Simulation summary

formula  space group  case  theory  remark  result  expt.
Al4MgSr  P-3m1  Cd(Mg), substituted fraction x = 1/9  r²SCAN+rVV10  doubtful  density of states within about 0.4 eV of the Fermi level 0.467 states/eV per atom  -
Cu5AgPt4  P4/mmm  -  EAM (force field)  -  bulk modulus 166 GPa  -
AlTa4Ge  I422  As(Ge), substituted fraction x = 1/4  BEEF-vdW  -  density of states within about 0.4 eV of the Fermi level 0.631 states/eV per atom  -
Al6GaN3P4  R3m  neutral Ga(Al) (site 5 of 6), 42-atom supercell, referenced to the pure elements  DFT (PBEsol)  doubtful: the cell isn't fully relaxed  formation energy 0.3 eV  -
VPbO3Cl  Pnma  -  r²SCAN+rVV10  -  volume 16 Å³ per atom  -
Cr2NiS4  C2/m  (001)-oriented surface, thickness t = 10.3 Å  DFT (r2SCAN)  doubtful  calculated band gap 0.0 eV  -
FeLaSi2  Cmcm  (001)-oriented surface, thickness t = 8.0 Å  hybrid DFT (HSE06)  doubtful: it includes the strain energy of another functional's geometry  surface energy 0.7 J/m²  -
WVAsP  Pmn21  (010)-oriented surface, thickness t = 17.1 Å  hybrid DFT (HSE06)  -  calculated band gap 0.0 eV  -
MgCN2  R-3m  (10-10) surface, 7.5 Å film  DFT (r2SCAN)  -  mean distance to the nearest neighbour 1.411 Å; distance between the film's outermost nuclei 6.350 Å; shortest distance between two atoms 1.179 Å  -
GaIn2P2Sb  Cm  (010)-oriented surface, thickness t = 6.3 Å  HSE12s  -  ionization potential 5.4 eV  -
AlIn5As2Sb4  Pm  Hf(In) (site 1 of 5), substituted fraction x = 1/10  SCAN+rVV10  doubtful: it includes the strain energy of another functional's geometry  substitution energy 1.1 eV  -
orthorhombic Cr2B  -  -  DFT (PBEsol)  -  volume 9 Å³ per atom  Cr2B (I4/mcm): volume = 9.67 Å³/atom (diffraction)
MgCdTe2  Pmn21  neutral Mg-on-Cd antisite, 32-atom cell, from the pure elements  DFT (LDA)  doubtful: it includes the strain energy of another functional's geometry  formation energy -0.9 eV  -
Zn3Cd3Te4Se2  Cm  -  DFT (PBEsol)  -  shear modulus (Hill average) 18.65 GPa; Young's modulus (Hill average) 49.52 GPa; Poisson's ratio (Hill average) 0.327; longitudinal speed of sound in a polycrystal 3.555 km/s; transverse speed of sound in a polycrystal 1.801 km/s; elastic Debye temperature 195.8 K  -
MnScCsBr6  P312  -  MS0  -  largest spin moment on one atom 4.553 μB  -
Al2S3  C2/m  (100)-oriented surface, thickness t = 7.4 Å  rev-vdW-DF2  -  calculated smallest direct gap 1.741 eV  bulk Al2S3 (P61): band gap = 4.1 eV
MgY2Sc  P4/mmm  -  optPBE-vdW  -  elastic constant C13 38.79 GPa; elastic constant C33 45.67 GPa; elastic constant C44 32.23 GPa; Poisson's ratio (Hill average) 0.314; longitudinal speed of sound in a polycrystal 4.255 km/s; transverse speed of sound in a polycrystal 2.218 km/s  -
Ag2TeSeS  Cm  -  DFT (PBEsol)  -  formation energy 0.0 eV per atom  -
Y5PdTe4  I4/m  (110) surface, 13.4 Å film  DFT (r2SCAN)  -  density of states within about 0.2 eV of the Fermi level 0.729 states/eV per atom  -
NiCo5  P-62m  -  DFT (PBEsol)  -  bulk modulus 244 GPa  -
ordered Ba0.8Ca0.2F2  I4/m  (101)-oriented surface, thickness t = 10.2 Å  hybrid DFT (HSE06)  -  calculated band gap 7.4 eV  -
Si2Se  -  neutral Si vacancy (next to 4 Si) in a sheet, 24-atom cell  optPBE-vdW  doubtful  electron affinity 4.7 eV  -
Pb2CaBr6  C2/m  nanosheet, N = 2 layers  DFT (LDA)  -  hole mass (harmonic mean over directions) 1.944 m_e  -
AlZnNi4Hf2  P-3m1  (10-10)-oriented surface, thickness t = 10.5 Å  DFT (r2SCAN)  -  density of states within about 0.2 eV of the Fermi level 0.539 states/eV per atom  -